compound & symmetry & case & method & result & measured \\
\hline
CaPd4 & I4/m & - & DFT (r2SCAN) & distance between nearest palladium atoms 2.71 Å; nearest-neighbour Ca–Pd distance 2.85 Å & - \\
CaCo(PO₄)₂ & C2/m, no. 12 & - & r2SCAN+U & nearest-neighbour P–O distance 1.53 Å; nearest-neighbour Co–O distance 1.84 Å; nearest-neighbour Ca–O distance 2.35 Å & - \\
La₂Sc₃Si₄ & Pnma, no. 62 & - & DFT (r2SCAN) & average Bader volume of La 23.2 Å³; average Bader volume of Sc 12.4 Å³; average Bader volume of Si 29.0 Å³ & - \\
La₂YBi₃ & P3̄m1, no. 164 & - & r2SCAN+rVV10 & solar absorptance of an opaque sample 59 %; VLT (10 nm film) 34 %; hyperbolic bandwidth 0.00 eV; mean imaginary dielectric constant ε₂ due to interband transitions at wavelengths of 800 to 2500 nm 11 & - \\
SrC6 & P63/mmc & - & DFT (r2SCAN) & resistivity–mean free path product along the worst axis 36.9 ×10⁻¹⁶ Ω m² & - \\
YRhSbO & P4/nmm, no. 129 & 121Sb Mössbauer parameters & DFT (r2SCAN) & antimony isomer shift referenced to InSb 1.15 mm/s; nuclear quadrupole coupling constant of antimony 4.12 mm/s; antimony electric field gradient (Vzz) -9.40 ×10²¹ V/m²; Sb quadrupolar asymmetry parameter ηQ 0.00 & - \\
ZrPt5Zn4 & P4/mmm & - & DFT (r2SCAN) & volume-normalised absorption cross-section of a small spherical particle in water over 400–700 nm 20 μm²/μm³; volume-normalised absorption cross-section of a small spherical particle in water over 700–1350 nm 4.9 μm²/μm³ & - \\
Mn₃Fe₅ & Pmm2, no. 25 & - & DFT (r2SCAN) & number of electrons in occupied 3d states per Mn atom 5.7; manganese 3d band centre (filled states only, Fermi level at zero) -2.74 eV; number of electrons in occupied 3d states per Fe atom 6.8; iron 3d band centre (filled states only, Fermi level at zero) -2.37 eV & - \\
YCuZn2 & Cmcm & - & DFT (r2SCAN) & modulus of rigidity 33.5 GPa; Young's modulus 89.2 GPa; Poisson's ratio 0.33; density 6.82 g/cm^3; bulk modulus −V(∂P/∂V) 87.7 GPa; universal anisotropic index 1.1 & - \\
Hf3Ir2Zn & Cmmm & - & DFT (r2SCAN) & ε′(633 nm) -0.86; ε″(633 nm) 22 & - \\
LaMgAu4In2 & R-3m & - & DFT (r2SCAN) & formation energy per atom -0.61 eV/atom & - \\
Mg₂Rh₄AlSn & P4/mmm, no. 123 & - & DFT (r2SCAN) & bulk modulus B0 170 GPa & - \\
Ni₂IrSn & P4/mmm, no. 123 & - & DFT (r2SCAN) & nearest-neighbour Ni–Ir distance 2.69 Å; nearest-neighbour Ni–Sn distance 2.69 Å & - \\
Mg₄Rh₂PdAg & R3̄m, no. 166 & - & DFT (r2SCAN) & Rh 4d PDOS at EF (states/eV/Rh atom) 0.25; Pd 4d PDOS at EF (states/eV/Pd atom) 0.13; Ag 4d PDOS at EF (states/eV/Ag atom) 0.040 & - \\
TiO₂ & C2/m, no. 12 & - & hybrid DFT (HSE06) & calculated direct band gap 3.86 eV; calculated Eg (with SOC) 3.80 eV & TiO2 (I41/amd): band gap 3.4 eV; TiO2 (anatase, I41/amd): smallest direct gap 3.98 eV (experiment quoted from earlier work) \\
CoPtIrO₆ & P3̄1c, no. 163 & - & hybrid DFT (HSE06) & max abs(m) in Co atomic spheres 2.58 Bohr magnetons; max abs(m) in Ir atomic spheres 1.08 Bohr magnetons; max abs(m) in O atomic spheres 0.17 Bohr magnetons & - \\
Ba₂LaIrO₆ & C2/m, no. 12 & - & DFT (r2SCAN) & local magnetic moment on Ir 0.87 Bohr magnetons & - \\
Ti₄Pd₅Zn & P4/mmm, no. 123 & - & DFT (r2SCAN) & reflectivity (450 nm) 46 %; reflectivity (550 nm) 52 %; reflectivity (633 nm) 58 %; reflectivity (650 nm) 59 % & - \\
MoRuRhPt & Pmmm, no. 47 & - & DFT (r2SCAN) & resistivity–mean free path product along the worst axis 7.16 ×10⁻¹⁶ Ω m² & - \\
Y2IrAg & Fm-3m & - & DFT (r2SCAN) & reflectivity (450 nm) 38 %; reflectivity (550 nm) 39 %; reflectivity (633 nm) 44 %; reflectivity (650 nm) 45 % & - \\
Sc₆Ge₂Se₃S & C2/m, no. 12 & - & DFT (r2SCAN) & number of electrons in occupied 3d states per Sc atom 1.8; scandium 3d band centre (filled states only, Fermi level at zero) -3.00 eV; number of electrons in occupied 4s states per Ge atom 1.4; germanium 4s band centre (filled states only, Fermi level at zero) -8.74 eV; number of electrons in occupied 4p states per Ge atom 3.4; germanium 4p band centre (filled states only, Fermi level at zero) -2.18 eV & - \\
C₆H₃₄B₂₀N₂O₂ & P1̄, no. 2 & - & r2SCAN+SOC & spin splitting ΔEVB 0.00 meV; VB spin-splitting coefficient α 0.00 eV Å; SOC-induced conduction-band spin splitting 0.00 meV; CB spin-splitting coefficient α 0.00 eV Å & - \\
K₂CaMgSb₂ & P4̄m2, no. 115 & - & r2SCAN+rVV10 & number of electrons in occupied 3p states per K atom 6.0; band center ε_3p − E_VBM of occupied K states -14.24 eV; number of electrons in occupied 5s states per Sb atom 1.8; band center ε_5s − E_VBM of occupied Sb states -7.77 eV; number of electrons in occupied 5p states per Sb atom 4.8; band center ε_5p − E_VBM of occupied Sb states -0.78 eV & - \\
Tl₄UTe₅ & I4/m, no. 87 & - & r2SCAN+rVV10 & total DOS at the Fermi energy calculated with SOC 0.42 per eV per atom & - \\